At the HSE06 hybrid DFT level, a neutral nitrogen-site vacancy (VN) (site 2 of 4) in α-N4Si3 (simulation box of 28 atoms) shows a calculated maximum bandgap in the neighbourhood of the Fermi energy of 3.097 eV, a calculated energy gap between occupied and unoccupied states of 0.000 eV, a total magnetic moment per cell of 1 μ_B and a largest single-site spin moment (m_max) of 0.110 μ_B. Experiment gives undoped N4Si3 (P31c) an optical gap of 5.6 eV (powder, diffuse reflectance edge).